DFT results

Formula & Symmetry & System & Theory & Remark & Result & observed \\
\hline
As$_2$BaCu$_2$(100) & I4/mmm, No. 139 & 4.2-Å-thick slab & PBEsol & - & work function φ 3.19 eV & - \\
In6Se5S & Cm & sheet, 1 layer & MACE-MPA-0+D3(BJ) (machine-learned potential) & - & cleavage energy 0.28 J/m2 & - \\
O$_6$TeTl$_6$(0001) & R$\bar{3}$, No. 148 & 11.2-Å-thick slab & PBE & - & calculated energy gap 1.74 eV & - \\
Ge$_2$N$_2$O(110) & Imm2, No. 44 & 8.8-Å-thick slab & HSE06 & - & electron affinity χ 4.74 eV & - \\
ordered Ga$_{0.5}$Al$_{0.5}$N & P3m1, No. 156 & neutral antisite Al on the Ga sublattice (AlGa), supercell size: 36 atoms, reference: pure elements & PET-OMat-S (machine-learned potential) & - & energy of formation -1.92 eV & - \\
CdI2-type hafnium diselenide & - & two-dimensional (2D) nanosheet, 2 layers thick & r²SCAN & - & calculated direct gap E$_g$,dir 1.747 eV & bulk HfSe2 (1T, P-3m1): smallest direct gap = 2.02 eV (reflectivity) \\
rock-salt lead(II) selenide & - & neutral Li interstitial defect (Li$_{\mathrm{i}}$), 32 atoms per supercell & PBE & - & greatest distance moved by any host atom 0.312 Å & - \\
ordered Mg$_{0.5}$Cd$_{0.5}$Te(11$\bar{2}$0) & R3m, No. 160 & 7.0-Å-thick slab & HSE06@PBE & - & IP 5.94 eV & - \\
CaLiMg$_2$ & P4/mmm, No. 123 & neutral Mg self-interstitial (Mg$_{\mathrm{i}}$), supercell size: 32 atoms, reference: pure elements & PBE & - & energy of formation 0.84 eV & - \\
ordered Hf$_{0.25}$Zr$_{0.25}$Ti$_{0.5}$O$_2$ & Pmmm, No. 47 & - & rSCAN & doubtful: it includes the strain energy of another functional's geometry & formation energy -3.55 eV per atom & - \\
nickel monosilicide & - & (001) slab, thickness ~11 Å, Pd replacing the outermost Ni atoms & PBE & - & work function φ 4.47 eV & - \\
Hf$_2$S$_3$Se$_3$Sn & Cm, No. 8 & two-dimensional (2D) nanosheet, 1-layer slab & PBE+D3(BJ) & - & calculated direct gap E$_g$,dir 0.901 eV & - \\
Sc3InAlN5 & I4mm & (110) surface, 4.4 Å film & RPBE & - & electron affinity χ 2.47 eV & - \\
ordered Ta$_{0.5}$Nb$_{0.5}$C(11$\bar{2}$0) & R$\bar{3}$m, No. 166 & 6.3-Å-thick slab & PBE & - & electronic density of states near the Fermi level (within about 0.2 eV) 0.433 states/eV per atom & - \\
Pb2SSe & Pmn21 & - & MACE-MPA-0 (machine-learned potential) & without LO-TO splitting & highest phonon wavenumber at q = 0 (without LO–TO splitting) 203 cm⁻¹ & - \\
ordered GaSb$_{0.75}$As$_{0.25}$ & P$\bar{4}$3m, No. 215 & - & PBE & - & formation energy -0.19 eV per atom & - \\